DFT results

Calculations on YVO4 (I41/amd) with r²SCAN (remark: without LO-TO splitting) yield a highest optical phonon frequency at Γ of 915 cm⁻¹. Experimentally, it has a highest zone-centre phonon of 891.1 cm⁻¹ (Raman).
Calculations on PbCdSTe (R3m, No. 160) with LDA yield an effective mass of electrons of 0.14 m₀.